Compound, Symmetry, Case, Theory, Calculated direct band gap [eV], experiment
otavite (CdCO₃), -, -, PBEsol, 3.694, -
rock-salt NaCl, -, -0.8% uniaxial strain along [110], HSE06@PBE, 6.484, unstrained NaCl (Fm-3m): band gap 8.5 eV
GaBPSb, P3m1, -, LDA, 0.815, -
NiSi₃P₄, "I4̄2m, No. 121", -, LDA, 0.470, -
Cu₃VSe₄, "P4̄3m, No. 215", -, RPBE, 1.243, -
SnZrSe₄, "I4̄, No. 82", -, HSE06, 1.804, -
zinc-blende ZnSe, "F4̄3m, No. 216", -, LDA, 1.246, band gap 2.6 eV (300 K)
KTaO3, Pm-3m, +2.4% biaxial strain in the (001) plane, GW (G0W0 from PBE), 3.928, "unstrained KTaO3 (Pm-3m): smallest direct gap 4.15 eV (295 K, spectroscopic ellipsometry)"